Simulation summary

PET-MAD-S 1.6 (machine-learned potential) predicts that Ga4PBi2Sb (I-42m) has a mean atomic volume of 27.9 Å³ per atom.
SevenNet-0 (machine-learned potential) predicts that Au1 In1 S1 (Cmme, No. 67) has a mean atomic volume of 30.2 Å³ per atom.
PBE+U gives BaSb2Co2O7 (C2) a mean atomic volume of 18.5 Å³ per atom.
GGA-PBE gives Mo2NiP (C2/m) a mean atomic volume of 13.2 Å³ per atom.
rev-vdW-DF2 gives Nb1 S7 Se1 W3 (P3m1, No. 156) a mean atomic volume of 18.6 Å³ per atom.
PET-OMat-S (machine-learned potential) gives Au3 Fe1 Zr2 (R-3m, No. 166) a mean atomic volume of 18.1 Å³ per atom.
GGA-PBE predicts that layered hexagonal AlN (P63/mmc) (-1.2% uniaxial strain along [0001]) has a mean atomic volume of 9.9 Å³ per atom. Measurements on unstrained AlN (P63mc) find a volume of 10.43 Å³/atom (diffraction).
SevenNet-l3i5 (machine-learned potential) predicts that Al1 As1 Ga2 Sb2 (P3m1, No. 156) (+0.5% biaxial strain in the (0001) plane) has a mean atomic volume of 28.0 Å³ per atom.
rigid-ion Morse (force field) predicts that cubic BaTiO3 (Pm-3m, No. 221) (at 4 GPa, started as Imma) has a mean atomic volume of 12.5 Å³ per atom. Measurements on BaTiO3 (Pm-3m) at ambient pressure find a volume of 13.61 Å³/atom (diffraction).
SevenNet-0 (machine-learned potential) predicts that MgLi2 (Fd-3m) has a mean atomic volume of 19.7 Å³ per atom.
PET-OMat-S (machine-learned potential) gives Al13 Os4 (C2/m, No. 12) (-1.5% uniaxial strain along [100]) a mean atomic volume of 15.5 Å³ per atom.
PET-OMat-S (machine-learned potential) predicts that N3 Nb1 Ta1 Zr1 (Amm2, No. 38) (-0.75% uniaxial strain along [100]) has a mean atomic volume of 11.2 Å³ per atom.
GGA-PBEsol predicts that Sc2GaN3 (Immm) has a mean atomic volume of 10.7 Å³ per atom.
BLYP predicts that O2 Sn1 (P4_2/nmc, No. 137) has a mean atomic volume of 12.7 Å³ per atom. In experiments on O2 Sn1 (P42/mnm), the volume is 11.91 Å³/atom (diffraction).
r²SCAN+D4 gives Br1 I1 Li1 Rb1 (R3m, No. 160) a mean atomic volume of 33.4 Å³ per atom.
GGA-PBEsol gives S1 Se1 Zn2 (P-4m2, No. 115) (+2% biaxial strain in the (001) plane) a mean atomic volume of 21.1 Å³ per atom.
PET-MAD-S 1.6 (machine-learned potential) predicts that HgZnSSe (P3m1) (+1.6% biaxial strain in the (0001) plane) has a mean atomic volume of 24.9 Å³ per atom.
GGA-PBEsol gives Al1 As5 In6 Sb2 (Cm, No. 8) a mean atomic volume of 29.1 Å³ per atom.
MACE-MPA-0 (machine-learned potential) predicts that TiVMn (Imma) has a mean atomic volume of 13.9 Å³ per atom.
GGA-PBE predicts that Ba1 Nb3 O9 Sr2 (P4/mmm, No. 123) (+1.6% biaxial strain in the (110) plane) has a mean atomic volume of 13.9 Å³ per atom.
Tersoff (force field) predicts that Ge11 Si1 (Cm, No. 8) (+0.5% biaxial strain in the (010) plane) has a mean atomic volume of 22.6 Å³ per atom.
rigid-ion Morse (force field) gives Ruddlesden-Popper Sr2ZrO4 (I4/mmm) a mean atomic volume of 15.8 Å³ per atom.
MACE-MPA-0 (machine-learned potential) predicts that NdFeSi (P4/nmm) (-1.5% biaxial strain in the (001) plane) has a mean atomic volume of 19.1 Å³ per atom.
r²SCAN predicts that full-Heusler Co2ZrGa has a mean atomic volume of 13.7 Å³ per atom.